Computed values

WMoS4 (P-6m2), +1.5% biaxial strain in the (0001) plane
functional: PBE+D3(BJ)
softest optical mode frequency at q = 0 (negative if unstable): 31.50 cm-1
⟨ε∞⟩: 12.40

ScLu3S4 (Pm-3m, no. 221)
functional: r2SCAN
remark: doubtful
density of states N(E) averaged over approximately EF ± 0.2 eV: 0.407 states/eV per atom

gallium vanadate (Cmmm, no. 65)
functional: PBEsol
hole conductivity effective mass (directional harmonic mean): 1.779 m₀

magnesium sulfide (F-43m, no. 216), +1.5% [111] uniaxial strain, lateral dimensions fixed
functional: PBE+D3(BJ)
energy relative to the unstrained structure: 1.530 meV per atom
uniaxial stress (tension positive): 1.475 GPa

AgAuPd2 (C2/m, no. 12), at p = 15 GPa
functional: PW91
density of states at the Fermi energy: 0.525 states/eV per atom
average vF: 5.718 10⁵ m/s

ordered Mg0.4Zn0.6O (Cm, no. 8)
functional: r2SCAN
smallest first-neighbour distance of magnesium: 1.957 Å
maximum distance from Mg to its first-shell neighbors: 1.967 Å

V2ZnCdO7 (C2, no. 5)
functional: LDA
remark: doubtful
lattice parameter a: 6.638 Å
b-axis lattice constant: 8.530 Å
unit-cell edge length c: 4.881 Å
average nearest-neighbor distance: 1.758 Å

SnHf3O8 (Amm2, no. 38), uniaxial strain ∥ [001]: -1.5%
functional: PBE
average volume per atom: 11.3 Å3/atom

TaInS2Se2 (Pm, no. 6), +1% equibiaxial strain in (100)
functional: PBE0
calculated minimum direct energy gap: 1.598 eV

GeBi3SbTe7 (P3m1, no. 156)
functional: optB88-vdW
formation energy: -0.20 eV atom⁻¹

antifluorite magnesium silicide
functional: AM05
softest optical mode frequency at q = 0 (negative if unstable): 277.3 cm-1

rock-salt aluminum nitride
functional: optB88-vdW
remark: without LO-TO splitting
ω_max(Γ): 433 cm-1
measured: AlN (F-43m): highest zone-centre phonon = 646 cm⁻¹ (film, infrared spectroscopic ellipsometry)

ZnSnO2 (P4mm, no. 99), at p = 4 GPa
functional: SevenNet-0+D3(BJ) (machine-learned potential)
average volume per atom: 13.6 Å3/atom

Sn2Si4C5Ge (P3m1, no. 156), +3.6% equibiaxial strain in (10-10)
functional: SevenNet-0 (machine-learned potential)
average volume per atom: 14.5 Å3/atom

W3Nb2 (Fmmm, no. 69), +1.5% equibiaxial strain in (001)
functional: PBEsol
density of states N(E) averaged over approximately EF ± 0.2 eV: 0.530 states/eV per atom
energy relative to the unstrained structure: 8.033 meV per atom
⟨σ∥⟩ (tension positive): 5.422 GPa

AlGa2B3N6 (Amm2, no. 38), at p = 3 GPa
functional: optB88-vdW
calculated minimum direct energy gap: 2.342 eV

Mg2Cd6S3Se5 (Cm), +1% biaxial strain in the (001) plane
functional: r2SCAN
electron effective mass m*: 0.15 m₀

BiSbS3, nanosheet
functional: PBE
remark: doubtful
ionisation energy: 6.10 eV

hexagonal indium nitride, +3% equibiaxial strain in (10-10)
functional: PBE+D3
remark: without LO-TO splitting
ω_max(Γ): 523 cm-1
measured: InN (F-43m): highest zone-centre phonon = 457 cm⁻¹ (film, Raman scattering)

Ni3PtSi4 (Pm, no. 6), uniaxial strain ∥ [010]: +3%
functional: PBE
lattice parameter a: 5.230 Å
b-axis lattice constant: 3.540 Å
unit-cell edge length c: 5.672 Å
theoretical density: 7.647 g/cm^3
average nearest-neighbor distance: 2.323 Å
smallest first-neighbour distance of platinum: 2.388 Å

chromium sulfide bromide, nanosheet, +1.2% in-plane uniaxial strain perpendicular to the shortest lattice vector
functional: HSE06
calculated Eg: 1.71 eV

HfPbO2S (P4/mmm, no. 123), at p = 12 GPa
functional: PBE
remark: without LO-TO splitting
ω_max(Γ): 557 cm-1

ordered Sn0.125Si0.375Ge0.5 (Cm, no. 8), +1.6% equibiaxial strain in (001)
functional: PBE
energy relative to the unstrained structure: 5.318 meV per atom
⟨σ∥⟩ (tension positive): 2.248 GPa

MnCdSe2 (Cm, no. 8)
functional: PBEsol
smallest first-neighbour distance of selenium: 2.488 Å
maximum distance from Se to its first-shell neighbors: 2.636 Å